[r²SCAN] Rb2OsO4 [I4/mmm]: bulk modulus = 73 GPa
[r2SCAN+U] kieserite-type FeSO4·H2O: bulk modulus = 52 GPa [experiment: bulk modulus = 45 GPa (high-pressure diffraction)]
[r2SCAN+rVV10] KRe3O2N4 [Cm]: bulk modulus = 77 GPa
[r2SCAN+rVV10] Ca2Y2Sb2O [I4/mmm]: bulk modulus = 72 GPa
[r²SCAN] VTc2Rh [Cmcm]: bulk modulus = 271 GPa
[r²SCAN] rubidium aluminum molybdate [P-3]: bulk modulus = 17 GPa
[r2SCAN+rVV10] HoOBr [P4/nmm]: bulk modulus = 43 GPa
[r2SCAN+rVV10] LiEuAs [Pnma]: bulk modulus = 46 GPa
[r²SCAN] calcium hexafluorosilicate [R-3]: bulk modulus = 12 GPa
[r²SCAN] Pd3TlH [Pm-3m]: bulk modulus = 151 GPa
[r²SCAN] GdZnGa [P63mc]: bulk modulus = 78 GPa
[r2SCAN+rVV10] Ba2Ag2ZnO2Se2 [Cmce]: bulk modulus = 61 GPa